Calculations on Mn5Pt3Ni2 (P4/mmm, tetragonal) with PET-OMat-S (machine-learned potential) yield a softest optical mode frequency at q = 0 (negative if unstable) of 48.84 cm^-1. With GGA-PBEsol, we obtain for HgSiCS (P3m1, trigonal) a softest optical mode frequency at q = 0 (negative if unstable) of 40.81 cm^-1. With PET-OMAD-S (machine-learned potential), we obtain for In3NPAs (P3m1) a softest optical mode frequency at q = 0 (negative if unstable) of 37.14 cm^-1. Experiment gives SiC (P63mc) an electronic permittivity of 6.56 (4H, in the basal plane) and a refractive index of 2.7 (4H, 298 K). Experiment gives SiC (4-layer polytype, P63mc) a size of the birefringence of 0.0543 (doped, at 584 nm, interference fringes in a prism). Calculations on 4H-SiC with GGA-PBEsol yield a softest optical mode frequency at q = 0 (negative if unstable) of 188.6 cm^-1, an average ε∞ of 7.209, a mean long-wavelength refractive index of 2.685 and a birefringence (ne − no) of 0.059. With GGA-PBEsol, we obtain for AlB2-type TiB2 (P6/mmm, hexagonal) (at p = 16 GPa) a softest optical mode frequency at q = 0 (negative if unstable) of 566.7 cm^-1. Calculations on WC-type NbN (ε_biax = +0.75% in the (0001) plane) with SevenNet-0 (machine-learned potential) yield a softest optical mode frequency at q = 0 (negative if unstable) of 475.3 cm^-1. With PBE+D3(BJ), we obtain for PbZnI4 (R-3m, rhombohedral) a softest optical mode frequency at q = 0 (negative if unstable) of 15.87 cm^-1. Calculations on Sn2ZnTe3 (P-3m1, trigonal) with SevenNet-0 (machine-learned potential) yield a softest optical mode frequency at q = 0 (negative if unstable) of -39.15 cm^-1. Calculations on Si-III (ε_biax = +2% in the (001) plane) with PET-OMAD-S (machine-learned potential) yield a softest optical mode frequency at q = 0 (negative if unstable) of 124.5 cm^-1. Calculations on KCdSb (P4/nmm) with WC yield a softest optical mode frequency at q = 0 (negative if unstable) of 34.70 cm^-1. With SevenNet-0 (machine-learned potential), we obtain for Ta3Mo3N4 (P4mm, tetragonal) a softest optical mode frequency at q = 0 (negative if unstable) of 32.67 cm^-1. Calculations on CdHgS2 (Pmn21, orthorhombic) with MACE-MPA-0+D3(BJ) (machine-learned potential) yield a softest optical mode frequency at q = 0 (negative if unstable) of 19.96 cm^-1. With r²SCAN, we obtain for TiSiC2 (R3m) (-2% biaxial strain in the (0001) plane) a softest optical mode frequency at q = 0 (negative if unstable) of 169.9 cm^-1, an average ε∞ of 11.79 and a mean long-wavelength refractive index of 3.433. With SevenNet-l3i5 (machine-learned potential), we obtain for Zn4Se3Te (P3m1) a softest optical mode frequency at q = 0 (negative if unstable) of 32.23 cm^-1. With PET-MAD-S 1.6 (machine-learned potential), we obtain for WMoO6 (P4mm, tetragonal) (at p = 3 GPa) a softest optical mode frequency at q = 0 (negative if unstable) of -175.4 cm^-1. With PET-OMat-S (machine-learned potential), we obtain for fluorite TiO2 (Fm-3m, cubic) a softest optical mode frequency at q = 0 (negative if unstable) of -48.46 cm^-1.